formula & symmetry & case & functional & result & experiment \\
\hline
cesium manganese trichloride & P6_3/mmc & - & r2SCAN+U+rVV10 & largest atomic moment 4.47 μB; magnetisation 0.00 T; lead of parallel spins over the best other order -30 meV per magnetic atom & - \\
N2IO6Br & P1 & - & r2SCAN+D4 & lattice energy 68.8 kJ/mol & - \\
ordered Hf0.5Ti0.5NCl & P2/m & - & r2SCAN & electronic permittivity by r2SCAN 5.76 & - \\
potassium hexafluorotantalate(V) & Fm-3m & - & r2SCAN0 & calculated band gap 10.16 eV & - \\
sodium bismuth disulfide & C2 & - & HSE06+D3 & calculated band gap 1.33 eV & NaBiS2 (alloy, Fm-3m): band gap = 1.4 eV (nanostructure, optical absorption) \\
Mn3Se2S & Cmcm & transition: Néel & r2SCAN fit to orders, mean field & mean-field Néel temperature by the fit to orders 675 K & - \\
barium nickel oxide BaNiO2 & R-3m & - & r2SCAN+U & energy of formation -1.73 eV/atom & - \\
ordered Na0.5Li0.5BF4 & P-4n2 & - & r2SCAN0 & net moment 0.00 μB/atom & - \\
sodium lanthanum antimonide Na3LaSb2 & Pmn2_1 & - & r2SCAN+rVV10 & density 4.21 g/cm³; energy above competing phases 52 meV/atom; cohesive energy 3.03 eV/atom & - \\
Li3AsSe4 & P-43m & - & r2SCAN & net moment 0.00 μB/atom & - \\
LiB2F7 & C2/m & - & r2SCAN & net moment 0.00 μB/atom & - \\
lithium scandium titanium oxide LiScTiO4 & P2/c & - & r2SCAN & net moment 0.00 μB/atom & - \\
sodium molybdenum sulfide Na3MoS3 & C2/m & - & r2SCAN & net moment 0.00 μB/atom & - \\
CoCrAs2S2 & P2_1 & - & r2SCAN & volume 15.9 Å³/atom & - \\
IrAu3Zn4 intermetallic & Im-3m & - & r2SCAN & net moment 0.00 μB/atom & - \\
gadolinium lutetium oxide GdLuO3 & Pnma & - & r2SCAN & largest atomic moment 6.85 μB; magnetisation 0.00 T; lead of parallel spins over the best other order -1 meV per magnetic atom & - \\
Mg3B2N4 & P42/mcm & - & r2SCAN & density 1.88 g/cm³; energy above competing phases 142 meV/atom; cohesive energy 5.06 eV/atom & - \\
Hf2CN & R-3m & - & r2SCAN & net moment 0.00 μB/atom & - \\
cesium lithium cobalt fluoride Cs2LiCoF6 & P-3m1 & - & HSE06 & calculated band gap 5.42 eV & - \\
Mn2SnF12 & R-3 & - & r2SCAN+U & volume 13.2 Å³/atom & - \\
Mn3CuZn & I4mm & - & r2SCAN & density 7.12 g/cm³; cohesive energy 3.10 eV/atom; states at Fermi level 0.43 per eV per atom & - \\
lithium nickel fluoride LiNi2F5 & I4_1/amd & - & r2SCAN+U & net moment 0.00 μB/atom & - \\
cuprous aluminum tetrabromide & P-42c & - & HSE06 & calculated band gap 3.99 eV & optical gap = 4.39 eV (powder, diffuse reflectance onset) \\
vanadium nitride V3N & I-42m & - & r2SCAN & energy of formation -0.47 eV/atom & - \\
cesium cobalt tin sulfide CsCoSn2S6 & P-31m & - & PBE & volume 30.1 Å³/atom & - \\
cesium palladium selenide Cs2PdSe4 & Cmcm & - & r2SCAN+rVV10 & energy of formation -0.84 eV/atom & - \\
BiVI5Br & P1 & - & r2SCAN+rVV10 & largest atomic moment 1.88 μB; magnetisation 0.08 T; lead of parallel spins over the best other order 3 meV per magnetic atom & - \\
YCoC & P42/mmc & - & r2SCAN & volume 15.3 Å³/atom & - \\
cobalt iron oxide CoFeO2 & C2/m & - & PBE+U & volume 10.3 Å³/atom & - \\
manganese copper gallium arsenide Mn2Cu5GaAs2 & I4/mmm & - & r2SCAN+rVV10 & largest atomic moment 3.84 μB; magnetisation 0.00 T; size of the spin polarisation at Fermi level 0.0 %; lead of parallel spins over the best other order -118.1 meV per magnetic atom & - \\
FeSb2O6 & P-31m & - & r2SCAN+U & largest atomic moment 3.57 μB; magnetisation 0.00 T; lead of parallel spins over the best other order -4 meV per magnetic atom & - \\
YBiO2I2 & P4mm & - & HSE06 & calculated band gap 2.64 eV & - \\